First-principles data

| formula | space group | system | method | remark | result | measured |
|---|---|---|---|---|---|---|
| α-Co₂SiO₄ | - | - | optB88-vdW | - | m_spin(Co) 2.44 Bohr magnetons | ordered moment = 3.37 μB (olivine, single crystal, for Co, 2.5 K, Co2 site (x,1/4,z), total moment, single-crystal neutron diffraction) |
| Co₃V | P6₃/mmc | - | vdW-DF2 | - | formation energy -0.16 eV/atom | - |
| Th3Si2 | P4/mbm | on the r2SCAN structure | RPA | - | formation energy -0.73 eV/atom | formation enthalpy = -279.6 kJ/mol (298 K) |
| orthorhombic ZnGeN2 | Pna21 | - | BLYP | - | mean atomic volume 12.2 Å³ per atom | volume = 11.40 Å³/atom (diffraction) |
| tetragonal MoBaO₄ | - | - | PBE0 | without LO-TO splitting | maximum zone-center phonon frequency (no LO-TO splitting) 938 cm-1 | highest zone-centre phonon = 892 cm⁻¹ (spontaneous Raman) |
| rutile-type FeF₂ | - | - | r2SCAN meta-GGA | - | formation energy -2.35 eV/atom | formation enthalpy = -711.3 kJ/mol (298 K) |
| bcc Mo | - | - | MS2 | - | bulk modulus 279 GPa | bulk modulus = 261.2 GPa (bcc, polycrystal, 293 K) |
| karrooite (Ti₂MgO₅) | - | - | HSE06+D3 | - | lattice parameter a 3.697 angstrom; cell length b 9.632 angstrom; c lattice constant 9.906 angstrom | a = 3.745, b = 9.728, c = 9.99 Å (diffraction, on the paper's own axes) |